First-principles data

Compound, Symmetry, System, Method, Remark, Result, expt.
PbGe5P6, Cm, -, r2SCAN, doubtful: it includes the strain energy of another functional's geometry, energy of formation 0.1 eV/atom, -
Ge3OSe5, P1, -, PBEsol, -, volume 24 Å³/atom, -
Bi2NaO6Ta, R3, -, AM05, doubtful, hole mass (harmonic mean over directions) 2.628 m_e, -
CuIn4AlTe8, P-42m, -, r2SCAN, -, volume 34 Å³/atom, -
GaHfRh2, I4/mmm, -, PBEsol, -, density of states within about 0.4 eV of the Fermi level 0.559 states/eV per atom; highest zone-centre vibration of the computed cell 207.4 cm⁻¹, -
AlCZr2, R3m, -, HSE06, -, density of states within about 0.4 eV of the Fermi level 0.288 states/eV per atom, -
Al2HfN2, R-3m, -, rVV10, -, volume 12 Å³/atom, -
SC16 AsGa, -, "(111) biaxial strain, ε_∥ = +2.25%, ε_⊥ = 0", PBEsol, without LO-TO splitting, top optical phonon 236 cm-1, unstrained AsGa (F-43m): highest zone-centre phonon = 269 cm⁻¹ (far-infrared ellipsometry)
K7NaSe4, P-43m, -, HSE06, -, calculated band gap 3.0 eV, -
ClS3Tl, R3m, -, HSE06, -, calculated band gap 2.8 eV, -
Ag2SiSnSr, I4mm, -, PBEsol, -, "resistivity times mean free path, ρλ (in the basal plane) 18.22 10⁻¹⁶ Ω m²; resistivity times mean free path, ρλ (along c) 11.87 10⁻¹⁶ Ω m²; Poisson's ratio (Hill average) 0.303; longitudinal speed of sound in a polycrystal 4.098 km/s; transverse speed of sound in a polycrystal 2.180 km/s; elastic Debye temperature 258.6 K", -
S2Sb2Te, R-3m, -, PET-OMAD-S+D3(BJ) (machine-learned potential), -, volume 25 Å³/atom, -
BaZrS3, Pm-3m, -, PBEsol, doubtful, mean electronic relative permittivity 11.12; long-wavelength refractive index (mean over directions) 3.334, -
Cd5HgS4Se2, P3m1, -, r2SCAN, -, energy of formation -0.7 eV/atom, -
RaSe2, C2/c, -, AM05, -, energy of formation -1.3 eV/atom, -
In4SnTe7, P-3m1, fixed SnSb4Te7 cell, rVV10, -, density of states within about 0.4 eV of the Fermi level 0.422 states/eV per atom, -
F2LuO6ScSe2, Pm, -, DSH, -, calculated smallest direct gap 7.223 eV, -
Ba2MgF6, P-3m1, -, r²SCAN+D4, -, volume 14 Å³/atom, -
HfS3SeZr, Pm, -, HSE06+D3, -, calculated band gap 1.6 eV, -
MgZr2Au3, P4/mmm, -, HSE06, -, density of states within about 0.2 eV of the Fermi level 0.580 states/eV per atom, -
Sc2GaN3, I4/mmm, -, mBJ, -, calculated band gap 1.5 eV, -
CuZn2Zr3, P4/mmm, -, HSE06, -, elastic constant C33 134.8 GPa; elastic constant C44 61.84 GPa; Poisson's ratio (Hill average) 0.360; longitudinal speed of sound in a polycrystal 4.718 km/s; transverse speed of sound in a polycrystal 2.207 km/s; elastic Debye temperature 281.4 K, -
GePTe3, R-3, "biaxial ε_∥ = -1.5%, (0001) plane", rVV10, -, volume 31 Å³/atom, -
Al5As3PSb, Imm2, -, GFN1-xTB (tight binding), -, lowest optical phonon at the zone centre (negative if imaginary) -29.26 cm⁻¹, -
Ge5Pb, Cm, -, LDA, -, density of states within about 0.4 eV of the Fermi level 0.130 states/eV per atom, -
Au3Mg4Nb2Pd3, I4/mmm, -, HSE06, -, energy of formation -0.5 eV/atom, -
MgHg6Se6Te, R3m, -, PBEsol, -, energy of formation -0.3 eV/atom, -
AuBaIn2Si, I4mm, -, PBEsol, without LO-TO splitting, top optical phonon 303 cm-1, -
Ag2GaO4Tl, P-3m1, -, PBEsol, -, energy of formation -0.8 eV/atom, -
BrCl3CsCu2Rb, Cm, -, HSE06, -, calculated smallest direct gap 3.274 eV, -
C49 HfSi2, Cmcm, -, HSE12, -, density of states within about 0.2 eV of the Fermi level 0.219 states/eV per atom, -
B2 CoFe, Pm-3m, "biaxial ε_∥ = -1%, (111) plane", HSE06, -, volume 12 Å³/atom, unstrained CoFe (Pm-3m): volume = 11.66 Å³/atom (diffraction)